Simulation summary

Q: What does DFT (r2SCAN) give for Ba2PdH (Fd-3m)?
A: The E_f is -0.47 eV atom⁻¹.

Task: estimate the VASP (PBEsol with hybrid band edges) result for BAs:Be (N_Be = 10^19.1 cm⁻³, T_growth = 900 °C, anion share = 0.5).
Answer: log10 of the free hole concentration p in cm⁻³ 19.10, acceptor energy level 0.0474 eV, decimal logarithm of the solubility in atoms per cubic centimetre 19.22 and dopant supersaturation -0.0575 eV

Q: What does r2SCAN+rVV10 give for BaThS3 (Pnma, #62)?
A: The E_f is -2.38 eV atom⁻¹.

Q: What does DFT-PBE give for CrB-type YSi (Cmcm)?
A: The magnetic moment is 0.00 μB per atom.

Experiment gives Cs3ZnCl5 (I4/mcm) a volume of 34.39 Å³/atom (292 K, diffraction).
Q: What does r2SCAN+rVV10 give for Cs3ZnCl5 (I4/mcm)?
A: The mean atomic volume is 33.1 Å3/atom.

Q: What does DFT-PBE give for PtIn3 (Cmce, #64)?
A: The magnetic moment is 0.00 μB per atom.

Task: estimate the DFT code (r2SCAN) result for ZnTe–15% CdTe solid solution with 10^19.35 cm⁻³ P doping, grown at 1000 °C (anion share 0).
Answer: log10 of the free hole concentration p in cm⁻³ 19.35 and dopant supersaturation -0.514 eV

Task: estimate the DFT-PBE result for PtIn2 (I4/mcm).
Answer: magnetic moment 0.00 μB per atom

Q: What does r2SCAN+rVV10 give for the (10-1) surface of ThN2H2 (P21/m)?
A: The surface energy is 0.54 J m-2.

Task: estimate the r2SCAN+rVV10 result for LiLu2Ru (Fm-3m, #225).
Answer: mean atomic volume 19.1 Å3/atom

Task: estimate the DFT (r2SCAN) result for SrCd2Br6 (Pbcn) (remark: or more).
Answer: m_h* along the heaviest direction 50 m₀

Task: estimate the r2SCAN+rVV10 result for HgCd2F6 (P-3m1, #164).
Answer: electron effective mass for density of states calculations 0.42 m₀, electron effective mass in the lightest direction 0.41 m₀, maximum directional electron effective mass 0.48 m₀, energy of the next band above the CBM at the same k-point, relative to the CBM 2.88 eV, hole DOS mass 8.03 m₀ and effective hole mass m_h* along the direction of smallest mass 2.82 m₀

Q: What does hybrid DFT (HSE06) give for Bi2O2S (Pnnm, #58)?
A: The calculated lowest direct bandgap is 1.99 eV.

Task: estimate the DFT code (r2SCAN) result for InSe–20% GaSe solid solution with 10^15 cm⁻³ Mg doping, grown at 325 °C (anion share 0.6).
Answer: log10 of the free hole concentration p in cm⁻³ 14.99, decimal logarithm of the compensation charge density in cm⁻³ 12.9, decimal logarithm of the solubility in atoms per cubic centimetre 12.84 and dopant supersaturation 0.260 eV

Q: What does DFT (r2SCAN) give for GaAl3O6 (R3, #146)?
A: The shear modulus is 146 GPa and the tensile modulus is 367 GPa.

Task: estimate the DFT (r2SCAN) result for CoNiGa3 (P3m1, #156).
Answer: D_calc 8.06 g/cm³, E_hull (compound itself excluded from the hull) 15 meV/atom, cohesive energy per atom 3.88 eV atom⁻¹ and DOS at the Fermi level 0.49 per eV per atom

Task: estimate the DFT (r2SCAN) result for CaSiSe3 (P-1, #2).
Answer: magnetic moment 0.00 μB per atom

Q: What does hybrid DFT (HSE06) give for Tl2O2(CO3) (Cmcm)?
A: The calculated band-gap energy is 0.92 eV.

Q: What does DFT (r2SCAN) give for Heusler Fe2TiGa?
A: The D_calc is 7.19 g/cm³, the E_hull (compound itself excluded from the hull) is 103 meV/atom, the cohesive energy per atom is 4.40 eV atom⁻¹ and the DOS at the Fermi level is 1.41 per eV per atom.

Task: estimate the DFT (r2SCAN) result for Si3O5(O2) (P1, #1).
Answer: magnetic moment 0.00 μB per atom

Task: estimate the DFT code (PBEsol) result for Al2O3: α-Al2O3 with 1 C and 2 H added, structure 779b5d.
Answer: relative energy (starting structure = 0) -1.16 eV

Q: What does hybrid DFT (HSE06) give for MoRe2Se4 (P-1, #2)?
A: The calculated lowest direct bandgap is 1.89 eV.

Task: estimate the DFT (r2SCAN) result for Hf2MnInBi2 (P4/mmm, #123).
Answer: mean atomic volume 25.4 Å3/atom

Task: estimate the r2SCAN+rVV10 result for CsScO2 (P63/mmc).
Answer: E_f -2.89 eV atom⁻¹